[rSCAN] zinc-blende GaAs (F-43m): volume = 23 Å³/atom [measured: volume 22.59 Å³/atom (diffraction)]